Formula & Symmetry & System & Method & Remark & Result & expt. \\
\hline
GeSi13 & #8 & -1.5% isotropic strain within the (001) plane & WC & - & calculated direct band gap 0.862 eV & - \\
Hf2ZrTi2N5 & #44 & +1.6% isotropic strain within the (100) plane & PW91 & - & density of states within about 0.2 eV of the Fermi energy 0.408 states/eV per atom & - \\
W2MoGeSi5 & #8 & - & PBE & - & formation energy per atom -0.31 eV/atom & - \\
aluminum arsenide & - & - & r²SCAN & - & B_0 76 GPa & bulk modulus = 75.3 GPa \\
zinc-blende ZnS & F-43m & -0.75% uniaxial strain along [111] & PBEsol & - & strain energy 0.465 meV per atom; σ_uniaxial (tensile > 0) -0.913 GPa & - \\
TaMoSe4 & - & 2D sheet, strained +1.2% along both in-plane axes & PBE+rVV10L & - & work function φ 5.47 eV & - \\
Cd2Zn2Se3Te & #25 & applied [001]–[010] shear of +1.2% & PET-MAD-S 1.6 (machine-learned potential) & - & strain energy 0.340 meV per atom; shear stress 0.322 GPa & - \\
SrGeCrNbO6 & F-43m & - & r²SCAN & - & magnetization M 0.30 Bohr magnetons per atom & - \\
InB3N4 & P-43m & - & MACE-MPA-0 (machine-learned potential) & - & formation energy per atom -0.14 eV/atom & - \\
Heusler LiPd2Ge & - & - & PW91+SOC & - & calculated bandgap 0.00 eV & band gap = 0 eV (a metal, no gap) \\
HgZnSeTe & #156 & +1.5% isotropic strain within the (11-20) plane & PBEsol & - & cell length a 4.343 Å; unit-cell parameter c 7.166 Å; theoretical density 6.804 g cm⁻³; average nearest-neighbor distance 2.560 Å; shortest Zn nearest-neighbour distance 2.458 Å; longest Zn–X distance (X = first-shell neighbor) 2.656 Å & - \\
ordered GaP0.25As0.75 & #8 & - & PBEsol & - & formation energy per atom -0.32 eV/atom & - \\
beryllium & #225 & - & r²SCAN & doubtful: it includes the strain energy of another functional's geometry & E − E_hcp 81.93 meV per atom & - \\
lithium disulfide & #189 & - & PET-OMat-S (machine-learned potential) & - & average volume per atom 16.8 Å3/atom & - \\
Hf3Cu4Ge2 & #189 & - & LAK & doubtful: it includes the strain energy of another functional's geometry & formation energy per atom -0.40 eV/atom & - \\
Al2AsSb & R3m & - & PBEsol & - & lowest optical phonon frequency at Γ (imaginary shown as negative) 41.89 1/cm & - \\
BiVAl2O6 & #146 & - & PBEsol & - & theoretical density 6.599 g cm⁻³; average nearest-neighbor distance 1.941 Å; cell length a 5.173 Å; unit-cell parameter c 13.35 Å; avg. NN distance at the V site (6 neighbors) 2.054 Å & - \\
WMoS2Se2 & #156 & +0.75% isotropic strain within the (0001) plane & GFN1-xTB (tight binding) & - & average volume per atom 18.5 Å3/atom & - \\
MgNbOs2C4 & P4mm & - & PET-OMat-S (machine-learned potential) & - & average volume per atom 12.0 Å3/atom & - \\
ordered Sn0.75Si0.25C & #215 & - & PET-OMat-S (machine-learned potential) & - & B_0 143 GPa & - \\
Sn2GeSiO8 & #3 & - & SevenNet-0 (machine-learned potential) & - & Voigt–Reuss–Hill shear modulus 97.36 GPa; Young's modulus (Voigt–Reuss–Hill average) 252.2 GPa; VRH Poisson's ratio 0.295; polycrystalline longitudinal elastic wave velocity v_l 7.353 km s⁻¹; S-wave velocity of the polycrystalline material 3.963 km s⁻¹; Debye temperature from elastic constants 603.3 K & - \\
Ni3Sn2Sb2 & #12 & -1% isotropic strain within the (001) plane & r²SCAN & - & average volume per atom 17.9 Å3/atom & - \\
CsPbI3 & I4/mcm & +1.2% uniaxial strain along [100] & PBEsol & - & hole effective mass (harmonic mean over directions) 0.184 mₑ; strain energy 0.196 meV per atom; σ_uniaxial (tensile > 0) 0.116 GPa & - \\
YScNi2Ga10 & #47 & - & LDA & - & average volume per atom 15.8 Å3/atom & - \\